Calculated properties

palladosilicide (dipalladium silicide) by MACE-MPA-0 (a learned potential that was trained on PBE), at its own relaxed structure and not DFT's → volume 14.5 Å³ per atom [observed: volume 13.94 Å³/atom (diffraction)]
L12 Cu3Au [Pm-3m] by DFT (PBEsol) → elastic constant C33 215 GPa, elastic constant C44 80.9 GPa, elastic constant C66 80.9 GPa [observed: C44 66.3 GPa (single crystal)]
lithium trihydrogen selenite [Pc], structure from r2SCAN relaxation by HSE06 with spin-orbit coupling → theoretical band gap 5.85 eV [observed: optical gap 4.9 eV (single crystal, 298 K, approximate value, optical absorption edge)]
bismuth tetrathiophosphate [Ibca] by B3LYP → theoretical band gap 2.98 eV
trimagnesium diantimonide [P-3m1], r2SCAN+rVV10 optimized structure by AFQMC → cohesive energy 2.61 eV per atom
YNiAl [P-62m] by DFT (PBEsol) → energy of formation -0.60 eV per atom
BaCuB2O5 [C2] by HSEsol → energy of formation -2.38 eV per atom
BN [F-43m] by DFT (PBE) → theoretical least direct gap 8.79 eV [observed: BN (hexagonal (layered), P63/mmc): smallest direct gap 6.42 eV (film, 300 K, photocurrent excitation spectroscopy)]